Formula & Space group & Case & Theory & Remark & Result & experiment \\
\hline
Pb$_{2}$SeTe & R$\bar{3}$m, #166 & (11$\bar{2}$0) facet, 8.9 Å film & GGA-PBE & - & conduction band minimum below the vacuum level 3.8 eV & - \\
GeSi$_{2}$ & C2/m, #12 & neutral Si-site vacancy (site 2 of 4), 36-atom cell, Si-rich & MACE-MPA-0 (machine-learned potential) & - & defect formation energy 2.2 eV & - \\
Zn$_{6}$S$_{5}$Te & P3m1, #156 & - & DFT-LDA & - & computed HOMO-LUMO gap 0.048 eV & - \\
GeSiN$_{2}$O & P2$_{1}$, #4 & (100) facet, 9.6 Å film & GGA-PBEsol & - & conduction band minimum below the vacuum level 4.0 eV & - \\
brucite-type H$_{2}$FeO$_{2}$ & - & 2D slab, 3 layers & rev-vdW-DF2 & - & maximum local spin moment 3.609 Bohr magnetons & - \\
indium gallium zinc oxide & R3m, #160 & neutral O-site vacancy (next to 1 Ga and 3 Zn), 28-atom cell, from the pure elements & MACE-MPA-0 (machine-learned potential) & - & defect formation energy 4.6 eV & - \\
Na$_{2}$TiWO$_{6}$ & R3, #146 & - & MS2 & - & computed band gap E$_{g}$ 2.5 eV & - \\
TiCrAlC & P$\bar{3}$m1, #164 & (10$\bar{1}$0) facet, 12.8 Å film & GGA-PBE & doubtful & density of electronic states g(E) within roughly 0.2 eV on either side of the Fermi level 0.818 states/eV per atom & - \\
ScCu2InO4 & P-3m1 & - & r²SCAN & - & computed widest band gap in the vicinity of the Fermi level 1.057 eV; computed HOMO-LUMO gap 1.057 eV & - \\
Pb$_{2}$HfTiO$_{6}$ & I4mm, #107 & Sb atom occupying a Pb lattice site, 1 in 8 & GGA-PBEsol & doubtful: the moment doesn't fit the electron count, so bands are partly filled on this k-mesh & total magnetic moment per cell 0.709 Bohr magnetons; maximum local spin moment 0.525 Bohr magnetons & - \\
NbWS$_{4}$ & P$\bar{6}$m2, #187 & neutral W-site vacancy, 24-atom cell, from the pure elements & r2SCAN+D3(BJ) & doubtful: it includes the strain energy of another functional's geometry & defect formation energy 6.5 eV & - \\
TiTaW$_{2}$ & Pmmm, #47 & Sc atom occupying a Ta lattice site, 1 in 8 & GGA-PBEsol & - & density of electronic states g(E) within roughly 0.4 eV on either side of the Fermi level 1.070 states/eV per atom & - \\
RhCo & P$\bar{6}$m2, #187 & (11$\bar{2}$0) facet, 4.0 Å film & GGA-PBE & - & mean distance to the closest neighbouring atom 2.413 Å; film thickness measured between the outermost atomic centers 2.614 Å; minimum interatomic distance 2.251 Å & - \\
AuCd & R$\bar{3}$m, #166 & (11$\bar{2}$0) facet, 7.5 Å film & GGA-PBEsol & - & mean distance to the closest neighbouring atom 2.830 Å; film thickness measured between the outermost atomic centers 6.311 Å; minimum interatomic distance 2.776 Å & - \\
WMoS$_{3}$Se & P3m1, #156 & neutral Mo-site vacancy, 24-atom cell & PBE+D3(BJ) & doubtful: the moment doesn't fit the electron count, so bands are partly filled on this k-mesh & total magnetic moment per cell 1.125 Bohr magnetons; maximum local spin moment 0.137 Bohr magnetons & - \\
SiC & Imm2 & under -3% of biaxial strain in the (110) plane & SCAN & - & computed widest band gap in the vicinity of the Fermi level 1.307 eV; computed HOMO-LUMO gap 1.307 eV & unstrained SiC (hexagonal, P63mc): band gap 2.99 eV (indirect) \\
cadmium dichloride & R$\bar{3}$m, #166 & 2D slab, 2 layers & PBE+D3(BJ) & - & mean distance to the closest neighbouring atom 2.654 Å; separation of the outermost nuclei along the surface normal 8.794 Å; mean interlayer spacing ⟨d⟩ 5.893 Å & - \\
Pt$_{2}$Si$_{3}$ & P6$_{3}$/mmc, #194 & (0001) facet, 18.1 Å film & optB88-vdW & - & work function 4.5 eV & - \\
SiGe & Cm & neutral Li interstitial, under -2% of biaxial strain in the (11-20) plane ({110} on the underlying cubic axes), 32-atom cell, Ge-rich & SevenNet-0+D3(BJ) (machine-learned potential) & - & defect formation energy -0.3 eV & - \\
GaAlO$_{3}$ & R3c, #161 & (11$\bar{2}$0) facet, 7.3 Å film & GLLB-SC & - & computed minimum direct band gap 4.978 eV & GaAlO3 (alloy, R-3c): band gap 6.45 eV (film, XPS energy-loss onset) \\
wurtzite aluminium antimonide & - & (11$\bar{2}$0) facet, 4.4 Å film & PBE+D3(BJ) & doubtful: it includes the strain energy of another functional's geometry & surface formation energy 0.6 J/m2 & - \\
indium mononitride & - & O atom occupying a N lattice site, 1 in 18 & DFT-LDA & - & substitutional energy -2.5 eV & - \\
PtSn & - & (10-10) film, about 7 Å thick, with Pb for the outermost Sn & GGA-PBEsol & - & computed band gap E$_{g}$ 0.0 eV & - \\
SnPb$_{3}$Ge$_{4}$Si$_{4}$ & Cm, #8 & - & r²SCAN & - & mean interatomic distance between tin and its 4 nearest neighbouring atoms 2.757 Å; mean interatomic distance between lead and its 4 nearest neighbouring atoms 2.708 Å & - \\